KGaSn (P6₃/mmc); PBEsol (remark: doubtful: the smearing may have much effect on the result); lowest zone-center optical phonon frequency (negative if imaginary) 23.71 cm^-1
ZrS2 (R-3m); HISS+SOC; computed direct band gap 2.900 eV
Ti2MoAu (Ama2); HSE06; computed band gap 0.00 eV
Zn₂CdTe₃ (Cmc2₁); Stillinger-Weber (force field); compression modulus 49 GPa
Sr₂TiPbO₆ (Fm3̄m); HSE06+BSE; RI at 589 nm (incl. excitons) 2.318
SrCdSi (P6₃/mmc); PBEsol; N(E) within ~0.2 eV of EF 0.218 states/eV per atom; VRH shear modulus G 33.92 GPa; VRH Young's modulus 82.15 GPa; elastic constant C11 121.8 GPa; elastic constant C12 33.63 GPa; elastic constant C13 27.89 GPa
zeta′-Au₅Sn, [0001] axis strained uniaxially by +0.75%; r²SCAN; a-axis lattice constant 5.116 Å; c lattice constant 14.63 Å; calculated density 16.58 g/cm^3; average nearest-neighbor distance 2.930 Å; shortest Sn nearest-neighbour distance 2.954 Å; longest center-to-vertex distance in the Sn coordination polyhedron 2.982 Å; vs measured: unstrained Au5Sn (ζ', hcp, R32): density 17.08 g/cm³; unstrained Au5Sn (R32): a = 5.092, c = 14.333 Å (diffraction)
BeSe (P4₂/mnm); PBEsol0; computed band gap 4.26 eV; vs measured: BeSe (adamantine, F-43m): band gap 4.3 eV (300 K)
hawleyite (CdS), [110] axis strained uniaxially by +2%; HSE06; computed direct band gap 1.832 eV; vs measured: unstrained CdS (cubic, F-43m): band gap 2.41 eV
Cs3K3Br2ClI3 (Cm); LDA (remark: doubtful: it includes the strain energy of another functional's geometry); ΔH_mix relative to CsKBrI (R3m) and CsKClI (R3m) 1.105 meV atom⁻¹
RhCuAl₃ (I4mm); MACE-MPA-0 (machine-learned potential); volume 14.1 Å3/atom
Ga₂BAs₃ (P3m1); r²SCAN (remark: without LO-TO splitting); maximum zone-center phonon frequency (no LO-TO splitting) 641 cm^-1